According to r2SCAN, Al3AsS6 (No. 146) has a net magnetization of 0.00 Bohr magnetons per atom. According to r2SCAN, Ti3Ru4Sb (No. 229) has an E_form of -0.65 eV atom⁻¹. According to r2SCAN, Na2TlPb (Fm-3m) has a net magnetization of 0.00 Bohr magnetons per atom. According to r²SCAN+rVV10, Bi2InSe4I (No. 156) has a calculated band gap of 0.98 eV. At the r2SCAN level, Nb2O5 (C2) (no spin) shows a mean atomic volume of 14.7 A^3/atom. Experiment gives Nb2O5 (C2/c) a volume of 11.91 Å³/atom (diffraction). At the an optimally tuned hybrid (PBE-based, with a spin-orbit correction) level, CaMg2Sb2 (P-3m1) shows a calculated difference between the minimum direct gap and the fundamental gap with the optimally tuned hybrid functional of 0.75 eV. At the r²SCAN+rVV10 level, NaAlI4 (No. 82) shows a volumetric mass density of 3.55 g/cm^3 and a cohesive energy of 2.76 eV atom⁻¹. According to optB86b-vdW, RbNa2Ag3P2 (No. 166) has an E_form of -0.31 eV atom⁻¹. According to r2SCAN, LuAlSi (No. 187) has an E_form of -0.54 eV atom⁻¹. At the r2SCAN level, NaNbN2 (No. 8) (without spin polarization) shows an E_form of -0.99 eV atom⁻¹. According to r2SCAN, LiSc2O3 (No. 71) has a plasma energy (minimum over polarisation directions) of 3.58 eV, a fraction of incident solar radiation absorbed by a flat surface of 47 %, a localised surface plasmon Q factor (−ε_1/ε_2) for 633 nm light of 0.87, an optical reflectivity at a wavelength of 633 nm of 57 %, a light transmittance τ_v of a layer of thickness 10 nm under daylight illumination of 85 % and a reflectance difference between polarizations at 633 nm of 40 points. According to strained cells' stresses (r²SCAN), KGaSbH (P3m1) (temperature: 300, bands: hse06, carriers: electrons, doping: 19) has a longitudinal modulus C_L as entered in AMSET of 54 GPa.